DFT results

Formula	Symmetry	Case	lab value	Theory	Remark	Result
PtSbSe (001) surface	P2₁3	d_slab = 6.3 Å	-	SOGGA	doubtful: it includes the strain energy of another functional's geometry	specific surface energy 0.72 J m⁻²
Sn₅In₃	Pmmm	neutral vacancy on the Sn sublattice (site 2 of 4), in the indium-rich limit, using a cell of 32 atoms	-	HSE06	doubtful: it includes the strain energy of another functional's geometry	ΔE_f 0.38 eV
Pd₂LaBaP₂ (112̄0) surface	P3̄m1	d_slab = 8.4 Å	-	r2SCAN	-	specific surface energy 1.13 J m⁻²
ZrP	R3m	neutral Zr interstitial, 28-atom cell	-	PBEsol	-	electronic DOS in a window of about ±0.4 eV centered on the Fermi energy 0.365 states/eV per atom
Zn₅Ti₂Si (100) surface	Pbam	d_slab = 5.5 Å	-	HSE06	-	work function φ 3.53 eV
Al₂Zn₄Ca (101) surface	I4/mmm	d_slab = 8.2 Å	-	optB86b-vdW	doubtful: it includes the strain energy of another functional's geometry	specific surface energy 0.94 J m⁻²
GaFe₂Mn (110) surface	Fm3̄m	d_slab = 4.0 Å	-	PBEsol+SOC	not the ground state	magnitude of the largest atomic orbital magnetic moment 0.046 Bohr magnetons
MgBrAt	C2/m	Na substituting for Mg, 1 of 12 replaced	-	r2SCAN+D4	doubtful	net magnetic moment of the simulation cell (spin only) 0.328 Bohr magnetons; largest local spin magnetic moment μ_spin 0.082 Bohr magnetons
SnS (100) surface	P4/nmm	d_slab = 10.4 Å	bulk SnS (orthorhombic, Pnma): smallest direct gap = 1.3 eV	r2SCAN-L	-	theoretical direct band gap 1.162 eV
InAg₄Au (010) surface	Cmmm	d_slab = 12.5 Å	-	PBEsol	doubtful	work function φ 4.36 eV
K2NaSbCl6	R3	neutral K vacancy (site 1 of 2), 30-atom cell, from the pure elements	-	LDA	doubtful: it includes the strain energy of another functional's geometry	ΔE_f 4.75 eV
AlPtCa	Pbcm	-	AlPtCa (Pnma): volume = 19.82 Å³/atom (293 K, diffraction)	MACE-MPA-0 (machine-learned potential)	-	average volume per atom 21.1 Å3/atom